DFT results

According to WC, WC-type ZrTe (+1.5% strain along [11-20], no Poisson relaxation) has a lowest optical phonon at the zone centre (negative if imaginary) of 198.5 cm⁻¹.

According to HSE06 hybrid DFT, Ga2In5P5As2 (R3m) (pressure: 1 GPa) has a volume of 24.6 Å³/atom.

According to HSE06 hybrid DFT, LaBa3 (P-6m2) has a lowest optical phonon at the zone centre (negative if imaginary) of 20.68 cm⁻¹.

At the DFT-LDA level, Hf2N2Se (P-3m1) shows a lowest optical phonon at the zone centre (negative if imaginary) of 120.6 cm⁻¹, a mean electronic relative permittivity of 10.04, a long-wavelength refractive index (mean over directions) of 3.168 and a birefringence (extraordinary less ordinary index) of 0.092.

According to GGA-PBEsol, Y2ZnO4 (Fd-3m) has a static dielectric constant of 17.8.

According to MACE-MPA-0 (machine-learned potential), ZnZrY2 (P4mm) has a shear modulus (Hill average) of 28.07 GPa, a Young's modulus (Hill average) of 71.25 GPa, an elastic constant C11 of 88.31 GPa, an elastic constant C12 of 29.89 GPa, an elastic constant C13 of 39.73 GPa and an elastic constant C33 of 68.92 GPa.

According to HISS, CuBiO4 (Cmmm) (+1% biaxial strain in (001), no Poisson relaxation) (remark: doubtful: it relaxed to a cell whose proportions differ from the given one's by over 8%; without LO-TO splitting) has a highest zone-center phonon frequency of 749 cm-1.

According to HSE12s+SOC, Nb6TeSe (Pm-3) has a bulk modulus of 177 GPa.

At the GGA-PBEsol level, CoHgC4N4Se3S (P1) shows an elastic Debye temperature of 118.3 K.

According to LMBJ, ZnTeO4 (P2/c) (pressure: 4 GPa) has a computed band gap of 2.83 eV.

When SiC (21-layer polytype, R3m) is measured, the size of the birefringence is 0.0382 (doped, at 584 nm, interference fringes in a prism). When SiC (3C, F-43m) is measured, the electronic permittivity is 6.38 (298 K). When SiC (phase not stated) is measured, the refractive index is 2.67 (at 589 nm). At the r2SCAN meta-GGA level, 21R-SiC shows a lowest optical phonon at the zone centre (negative if imaginary) of 129.2 cm⁻¹, a mean electronic relative permittivity of 6.598, a long-wavelength refractive index (mean over directions) of 2.569 and a birefringence (extraordinary less ordinary index) of 0.035.

According to r2SCAN+SOC, Ir8PdPt (P4/m) has a volume of 14.4 Å³/atom.

At the r2SCAN meta-GGA level, InPd2Mn (Fm-3m) (biaxial ε_∥ = +1.5%, (001) plane) shows a net magnetic moment of 1.11 μB/atom.

At the GGA-PBEsol level, GaMn2Ti (Fm-3m) (+2.4% biaxial strain in (001), no Poisson relaxation) (remark: doubtful) shows a net magnetic moment of 0.74 μB/atom.

At the AM05 level, Mg3STe2 (Imm2) shows a formation energy of -0.95 eV/atom.

At the GGA-PBEsol level, Al3As2Sb (Cmc21) (remark: doubtful) shows a static dielectric constant of 12.3.